DFT results

Q: What does r2SCAN give for orthorhombic Y₄Sb₃Bi (space group Pmmm, No. 47)?
A: The ρ is 6.359 g/cc and the average nearest-neighbor distance is 3.109 angstrom.

Task: estimate the SevenNet-0 (machine-learned potential) result for orthorhombic CrSi₂ (space group Fddd, No. 70).
Answer: Hill shear modulus 64.47 GPa, isotropic Young's modulus in the Voigt–Reuss–Hill (VRH) scheme 173.5 GPa, Voigt-Reuss-Hill Poisson ratio ν_VRH 0.345, isotropic aggregate V_P 7.375 km s⁻¹, isotropic aggregate V_S 3.584 km s⁻¹ and Debye temperature Θ_D from the average sound velocity 524.7 K
Experimentally, CrSi2 (P6222) has a shear modulus of 153.3 GPa (single crystal), a Young's modulus of 354.6 GPa, a Poisson's ratio of 0.18 and a Debye temperature of 793 K (single crystal, from elastic constants, from the single-crystal elastic constants of Nakamura).

Task: estimate the HSE06 result for trigonal Y₃PSb₂ (space group P3̄m1, No. 164).
Answer: lowest zone-centre optic mode frequency (negative when imaginary) 90.25 cm⁻¹

Q: What does BEEF-vdW give for orthorhombic NaHg₂GaS₄ (space group Ama2, No. 40)?
A: The effective mass of electrons is 0.10 m₀.

Task: estimate the revTPSS result for rhombohedral InGaMgO₄ (space group R3m, No. 160) ((0001) in-plane biaxial strain of +0.8%).
Answer: elastic strain energy 1.004 meV atom⁻¹ and avg. in-plane stress (+ = tension) 2.066 GPa

Task: estimate the HSE06 result for rhombohedral NbCo₃NiAg (space group R3m, No. 160) (P = 4 GPa) (remark: doubtful).
Answer: mean atomic volume 13.0 Å³ per atom

Q: What does optB88-vdW give for rhombohedral La₄ZnAg₂In (space group R3̄m, No. 166) (remark: doubtful: it includes the strain energy of another functional's geometry)?
A: The formation energy per atom is -0.32 eV atom⁻¹.

Task: estimate the MACE-MPA-0 (machine-learned potential) result for tetragonal Ca₂MgHgSb₄ (space group I4̄m2, No. 119).
Answer: mean atomic volume 27.8 Å³ per atom

Task: estimate the PBEsol+SOC result for CrHfF6 (space group I4/mmm) (spins alternating (110) planes) (remark: doubtful: it includes the strain energy of another functional's geometry).
Answer: energy difference ΔE relative to the ferromagnetically initialised solution -2.17 meV per Cr atom

Q: What does PBEsol give for NiAs-type MgTe (space group P63/mmc) (+1% uniaxial strain along [11-20])?
A: The effective mass of electrons is 0.28 m₀.

Q: What does MACE-MPA-0 (machine-learned potential) give for orthorhombic LaRhSi₂ (space group Cmcm, No. 63)?
A: The formation energy per atom is -0.96 eV atom⁻¹.

Q: What does r2SCAN+D3(BJ) give for tetragonal CSe₂ (space group P4₂/mnm, No. 136) (P = 1.5 GPa)?
A: The Hill shear modulus is 3.73 GPa, the isotropic Young's modulus in the Voigt–Reuss–Hill (VRH) scheme is 10.30 GPa, the C11 is 15.44 GPa, the C12 is 14.40 GPa and the C13 is 12.49 GPa.

Task: estimate the TM result for orthorhombic Sr₃LaRuZnO₈ (space group Amm2, No. 38) ((100) in-plane biaxial strain of +1.6%).
Answer: calculated band-gap energy 0.75 eV

Q: What does r2SCAN-L give for hexagonal MnCo₃ (space group P6₃/mmc, No. 194) ((0001) in-plane biaxial strain of +2%)?
A: The density of states within about 0.2 eV of the Fermi energy is 1.268 states/eV per atom, the spin polarisation of the electronic states near the Fermi level is 59.89 % and the largest local spin magnetic moment μ_spin is 1.910 μ_B.
As measured, unstrained Co0.75Mn0.25 (alloy, Fm-3m) has an ordered moment of 0.6 μB (for Co, average moment).

Task: estimate the rVV10 result for monoclinic C₆Cl₂P₂S₄ (space group P2₁/c, No. 14).
Answer: formation energy per atom 0.05 eV atom⁻¹

Q: What does r2SCAN give for orthorhombic Cs₂GeClBr₃ (space group Immm, No. 71)?
A: The direction-averaged hole mass m_h (harmonic mean) is 0.199 m₀.